Within rVV10, C2H10BN (P21/c, #14) (at 1.5 GPa) (remark: doubtful) is found to have a mh* (harmonic average over directions) of 2.442 m_e.
Within PBEsol+DMFT, Co6Ga2Al (C2/m, #12) is found to have a largest paramagnetic-state d-shell local moment at long times of 0.752 μ_B, a largest instantaneous d-shell magnetic moment of 1.552 μ_B and a mass enhancement m*/m of 2.320.
Within rev-vdW-DF2, InGaCl6 (C2, #5) is found to have a lowest optical phonon frequency at Γ (imaginary shown as negative) of 69.10 cm-1.
Ta3O8 (Pmma, #51) (-1.5% uniaxial strain along [010]) was studied in hybrid DFT (HSE06), where its V/N equals 13 Å3/atom. In experiments on unstrained Ta3O8 (Pmma), the volume is 13.02 Å³/atom (diffraction).
Within DFT (r2SCAN), Co2Pt2Cu3 (C2/m, #12) is found to have a near-Fermi-level density of states (DOS, window half-width ≈ 0.2 eV) of 0.606 states/eV per atom, a spin polarisation in the vicinity of the Fermi level of -47.93 % and a largest atomic spin magnetic moment of 2.059 μ_B.
half-Heusler NdNiBi was studied in DFT (r2SCAN), where its V/N equals 24 Å3/atom.
Within DFT (r2SCAN), CTi2 (P-3m1) is found to have a V/N of 13 Å3/atom.
ScRuC2 (P4/nmm, #129) (on the lattice of ScFeC2) was studied in hybrid DFT (HSE06), where its near-Fermi-level density of states (DOS, window half-width ≈ 0.2 eV) equals 0.287 states/eV per atom, its Hill shear modulus equals 112.3 GPa, its E_Hill equals 299.8 GPa, its c11 equals 492.2 GPa, its c12 equals 304.2 GPa and its c13 equals 159.4 GPa.
ZnH12TeO9 (R3, #146) (at 3 GPa) was studied in DSH, where its theoretical Eg equals 7.7 eV.
Cu2HgSiTe4 (Pmn21, #31) was studied in DFT (LDA), where its V/N equals 27 Å3/atom.
Au5GaP (P4/mmm, #123) was studied in DFT (r2SCAN), where its V/N equals 18 Å3/atom.
ZnInGeAs3 (Cm, #8) (+3% biaxial strain in the (001) plane, other dimensions held) was studied in DFT (r2SCAN), where its near-Fermi-level density of states (DOS, window half-width ≈ 0.2 eV) equals 0.024 states/eV per atom, its strain energy per atom equals 19.07 meV/atom and its average of the two in-plane principal stresses (tension taken as positive) equals 3.942 GPa.
Within DFT (r2SCAN), PbZrN2 (R-3m, #166) is found to have a mh* (harmonic average over directions) of 0.334 m_e.
MgCd3Te4 (Pm-3m, #221) was studied in DFT (LDA), where its near-Fermi-level density of states (DOS, window half-width ≈ 0.2 eV) equals 0.467 states/eV per atom.
Within RPA@PBEsol, Fe2MnNi (Fm-3m) (remark: doubtful: it includes the strain energy of another functional's geometry) is found to have an enthalpy of formation of 0.1 eV/atom.
Within MS1, RaPbCl6 (R-3) (on the lattice of RaSnCl6) is found to have a theoretical minimum vertical band gap of 1.870 eV.
Hf2SnV2S10 (P-3m1, #164) was studied in r2SCAN+rVV10, where its V/N equals 21 Å3/atom.
Mg2Sc2Pd3Pt9 (Cm, #8) (Cm order with 42% unlike pairs) was studied in optB88-vdW (remark: doubtful: it includes the strain energy of another functional's geometry), where its total energy with respect to the I4/mmm-ordered phase equals 0.470 meV/atom.
Within hybrid DFT (HSE06), beta-gallium(III) selenide (Cc, #9) is found to have a theoretical minimum vertical band gap of 2.121 eV. Measurements on it find a band gap of 1.98 eV (β, 300 K, electrical).
bismuth trifluoride (P63/mmc, #194) was studied in PBEsol+D3(BJ), where its V/N equals 13 Å3/atom. When BiF3 (Fm-3m) is measured, the volume is 12.09 Å³/atom (295 K, diffraction).
Au2Ga2C3 (R3m, #160) (on the lattice of Au2Al2C3) was studied in DFT (r2SCAN), where its ⟨dNN⟩ equals 1.997 Å and its avg. 1NN shell distance (Ga site) equals 2.084 Å.
PrAgAl3 (I4mm, #107) (+0.75% biaxial strain in the (100) plane) was studied in hybrid DFT (HSE06), where its near-Fermi-level density of states (DOS, window half-width ≈ 0.2 eV) equals 0.222 states/eV per atom, its spin polarisation in the vicinity of the Fermi level equals -3.39 %, its largest atomic spin magnetic moment equals 2.036 μ_B, its strain energy per atom equals 0.045 meV/atom and its average of the two in-plane principal stresses (tension taken as positive) equals 1.060 GPa.
C10H8BrN3O2 (P21/m, #11) was studied in rVV10, where its mh* (harmonic average over directions) equals 4.738 m_e.
Within BLYP, CsLaSn2O6 (P4/mmm) (-1.5% uniaxial strain along [001]) is found to have a theoretical minimum vertical band gap of 1.201 eV.